BEEF-vdW run on Al4NP3 (space group R3m), (11-20) surface, 3.7 Å film finished: calculated band gap = 2.42 eV
hybrid DFT (HSE06) run on Ag4Al5 (space group P-1), (100) surface, 12.1 Å film finished: calculated band gap = 0.00 eV
hybrid DFT (HSE06) run on monoclinic Al3Ga2N5 (space group #12), (0 0 1) slab, d_slab = 9.2 Å finished: calculated band gap = 2.89 eV [lab value: Al3Ga2N5 (alloy, P63mc): band gap = 5.0 eV (film, 10 K, band-edge photoluminescence peak)]
HISS run on tetragonal Ge2MnSc2 (space group #127), (1 0 0) slab, d_slab = 6.5 Å (remark: not the ground state) finished: calculated band gap = 0.00 eV